First-principles data

Formula	Space group	Case	experiment	Method	Volume [Å³ per atom]
D022 VPt3	I4/mmm	-2.4% biaxial strain in the (001) plane	unstrained VPt3 (I4/mmm): volume = 14.36 Å³/atom (diffraction)	r2SCAN	14.4
TiFeCoSi	P42/mmc	-	-	SevenNet-0 (machine-learned potential)	11.6
MoW6	C2/m	at 6 GPa	-	PET-MAD-S 1.6 (machine-learned potential)	15.5
K₂TeI₂Br₂	P4₂/mnm	-	-	PBEsol	39.2